B2PSb in R3m, No. 160 (+4.5% biaxial strain parallel to (11-20), zero out-of-plane strain) was studied in HSE06, where its theoretical lowest direct bandgap equals 1.612 eV.
Mg2LaHgP3 (magnesium lanthanum mercury phosphide) in P63/mmc, No. 194 (+2.4% [11-20] uniaxial strain) was studied in HSE06, where its theoretical lowest direct bandgap equals 0.449 eV, its E(ε) − E(0) equals 5.887 meV atom⁻¹ and its tension-positive uniaxial stress equals 3.179 GPa.
Within PBEsol, BaCaOS in P63mc is found to have a theoretical lowest direct bandgap of 3.422 eV.
Within B1WC, Hg3Zn3Se4Te2 in Cm, No. 8 is found to have a theoretical lowest direct bandgap of 0.675 eV.
Within TASK, Cs2SrF4 (cesium strontium fluoride) in I4/mmm, No. 139 (under biaxial strain of -1% in the (001) plane) is found to have a theoretical lowest direct bandgap of 9.293 eV.
Na3InP2 (sodium indium phosphide) in Ibam, No. 72 (under biaxial strain of -3% in the (001) plane) was studied in r2SCAN+D3(BJ)-ATM, where its theoretical lowest direct bandgap equals 1.484 eV. Experiment gives unstrained Na3InP2 (P21/c) a band gap of 1.37 eV (powder, UV-Vis reflectance).
ordered AlSe0.5S0.5 in P3m1, No. 156 (same cell size and shape as Ga2SeS) was studied in LDA, where its theoretical lowest direct bandgap equals 2.053 eV.
chalcopyrite CuGaSe2 in I-42d, No. 122 (+0.8% [100] uniaxial strain) was studied in r2SCAN, where its theoretical lowest direct bandgap equals 0.553 eV. As measured, unstrained CuGaSe2 (chalcopyrite, I-42d) has a band gap of 1.65 eV (direct).
Within HSE06, ordered In0.2Al0.8P in R3m, No. 160 is found to have a theoretical lowest direct bandgap of 2.818 eV and a m_h* (harmonic average over directions) of 0.374 m0.
Within HSE06, Ca2Pb3O8 (calcium lead oxide) in C2/m, No. 12 (under an applied pressure of 5 GPa) is found to have a theoretical lowest direct bandgap of 2.823 eV.
cubic antiperovskite Sr3GeO was studied in HISS+SOC, where its theoretical lowest direct bandgap equals 0.373 eV.
Within r2SCAN, Ga2AlNAs2 in I-4m2, No. 119 is found to have a theoretical lowest direct bandgap of 0.354 eV.